{"formula": "Co3Sn2S2", "sg": "R-3m", "xc": "PBEsol", "volume per atom [Å³/atom]": 15.0, "observed": "volume 15.54 Å³/atom (diffraction)"}
{"formula": "VRhPd6", "sg": "P4/mmm", "xc": "PBEsol", "density of electronic states g(E) within roughly 0.4 eV on either side of the Fermi level [states/eV per atom]": 1.376, "maximum site-projected spin moment [Bohr magnetons]": 0.398}